Calculated properties

Crystal & Space group & System & Functional & Remark & Result & expt. \\
\hline
Cd1 Co2 O3 & Cm & - & r2SCAN meta-GGA & - & net spin moment 1.00 μB per atom & - \\
Hg1 Pb1 S1 Se1 & R3m & - & DFT (PBEsol) & - & volume per atom 31.2 Å3/atom & - \\
Al1 As2 Ga2 Sb1 & P3m1 & - & DFT (PBE) & - & volume per atom 25.7 Å3/atom & - \\
Al1 Cu2 O4 Sc1 & P$\bar{3}$m1 & in the ScCu$_2$GaO$_4$ lattice & DFT (PBEsol) & - & ε(0) 12.1 & - \\
strontium nickel tungstate (Sr$_2$NiWO$_6$) & I4/m & - & PBEsol+U & not the ground state & maximum spin magnetic moment on a single atom 1.753 Bohr magnetons & ordered moment 1.9 μB (tetragonal B-site ordered double perovskite, for Ni, 1.5 K, neutron powder diffraction) \\
Al2 Ga1 N1 P2 & P3m1 & under 1.5 GPa & DFT (PBE) & - & relative volume change -1.590 % & - \\
Hf1 O6 Sr2 Zr1 & Cm & - & DFT (PBEsol) & - & computed lowest direct band-gap energy E$_{dir}$ 3.868 eV & - \\
Al6 S1 Se5 & - & atomically thin sheet & DFT (PBEsol) & - & electron affinity χ 3.97 eV & - \\
Ge1 Si1 Sn1 & C2/m & biaxially strained by +1% in the (001) plane & GFN1-xTB (tight binding) & - & elastic strain energy 1.448 meV per atom; average in-plane stress (tensile positive) 0.936 GPa & - \\
Al2 S1 Se1 & P$\bar{6}$m2 & - & DFT-LDA & - & m$_h$* (harmonic average over directions) 0.456 m0 & - \\
moly disulfide (MoS$_2$) & - & atomically thin sheet, in-plane strain: +1.2%, biaxial & DFT-LDA & - & ionization potential (IP) 5.94 eV & - \\
ZnIn2S4 & P63mc & - & r²SCAN+rVV10 & - & min. optical phonon freq. at Γ (imag. as negative) 19.40 cm^-1 & - \\